Cs3ReO4 in Imm2, As_O (5-fold site), 25% As; PBEsol (remark: doubtful: differences from other cells or methods may come from unequal k-meshes, smearings or other settings); largest atomic spin magnetic moment 0.346 μ_B
CoGaGe(1 0 0) slab in P4/nmm, 3.9 Å film; HSE06 (remark: doubtful); largest atomic spin magnetic moment 1.720 μ_B
Na2AgCl3 in I4/mmm, V_Na⁰, 30-atom cell; r2SCAN+D4; largest atomic spin magnetic moment 0.130 μ_B
GdSiO in C2/m; PBEsol; largest atomic spin magnetic moment 6.800 μ_B
Ba2MnS3 in Pnma; PBEsol (remark: not the ground state); largest atomic spin magnetic moment 4.020 μ_B; vs measured: ordered moment = 3.38 μB (orthorhombic Pnma, single crystal, for Mn, 4 K, single-crystal neutron diffraction)
MnPt2Al(1 1 0) slab in P4/mmm, 8.0 Å film; PBEsol+SOC (remark: not the ground state); largest atomic spin magnetic moment 4.037 μ_B; magnitude of the largest atomic orbital magnetic moment 0.021 μ_B
Li3IrO4 in P-1; LDA; largest atomic spin magnetic moment 0.912 μ_B
perovskite YTiO3 in Pnma, W_Ti, 1 in 8; HSE06 (remark: doubtful: differences from other cells or methods may come from unequal k-meshes, smearings or other settings); largest atomic spin magnetic moment 2.144 μ_B
Sn2MnTe4 in C2/m; HSE12; largest atomic spin magnetic moment 4.380 μ_B
CsYMnBr6(11-20) slab in P312, 7.0 Å film; EV93; largest atomic spin magnetic moment 4.395 μ_B
Cs2MnCl6(1 1 0) slab in Fm-3m, 10.7 Å film; PBEsol; largest atomic spin magnetic moment 2.784 μ_B
tetragonal Ba2CoSi2O7; LDA+U; largest atomic spin magnetic moment 2.710 μ_B
PdSi15O32 in P1; MGGAC; largest atomic spin magnetic moment 0.935 μ_B
Cu2Cr3TaS8 in R-3m; HISS (remark: not the ground state); largest atomic spin magnetic moment 2.995 μ_B
SbN2F5 in Immm, C_N, 1 in 8; rVV10 (remark: doubtful: two programs disagree under rVV10); largest atomic spin magnetic moment 0.252 μ_B
MgVO3 in Cmcm; optB88-vdW+U; largest atomic spin magnetic moment 1.026 μ_B